Calculated properties

Hg4SiSe6 (Cc); r²SCAN+rVV10; volume 26 Å3/atom; vs measured: volume 25.87 Å³/atom (diffraction)
Lu3NiRh2 (P4/mmm); r2SCAN; volume 18 Å3/atom
Fe2B7 (Pbam); r2SCAN; volume 7 Å3/atom
orthorhombic thulium orthochromite; r²SCAN+U; volume 11 Å3/atom
Mg4MnPd15 (P4/mmm); r2SCAN; volume 15 Å3/atom
monoclinic lithium zirconate; r²SCAN0; volume 10 Å3/atom
Mg3MnNi2 (Fd-3m); r2SCAN; volume 16 Å3/atom
Ag3BiSe2S2 (C2); r²SCAN+rVV10; volume 25 Å3/atom
BaAg2SnS4 (I222); HSE06; volume 26 Å3/atom; vs measured: volume 24.78 Å³/atom (diffraction)
ferroelectric lithium niobate (R3c); r²SCAN+rVV10; volume 10 Å3/atom; vs measured: volume 10.62 Å³/atom (diffraction)
Hf2TcRu (Fm-3m); r2SCAN; volume 17 Å3/atom
Ag2CdSiSe3S (Cm); r²SCAN+rVV10; volume 24 Å3/atom
Mg3Pt3Zn2 (P6_3/mcm); r2SCAN; volume 16 Å3/atom
Sc11Rh4Al9 (Cmmm); r2SCAN; volume 19 Å3/atom
Rb3CaNb4(PO4)8 (P1); PBEsol; volume 16 Å3/atom
L21 Co2NbAl; r²SCAN+rVV10; volume 13 Å3/atom
Ca3Co2O7 (Cmc2_1); r²SCAN+U; volume 11 Å3/atom
Hf6CN5 (C2/m); r2SCAN; volume 12 Å3/atom
La3BiTe2 (Cmmm); r2SCAN; volume 35 Å3/atom
Ba2CaBi2 (Cmc21); r²SCAN+rVV10; volume 43 Å3/atom
ErRh3Ge7 (R-3c); r2SCAN; volume 17 Å3/atom
Zn15Hf16RuO48 (P1); r2SCAN; volume 12 Å3/atom
SrAg3As2 (P-3m1); r²SCAN+rVV10; volume 21 Å3/atom
orthorhombic perovskite NdVO3; r2SCAN; volume 12 Å3/atom; vs measured: NdVO3 (Pm-3m): volume 11.77 Å³/atom (diffraction)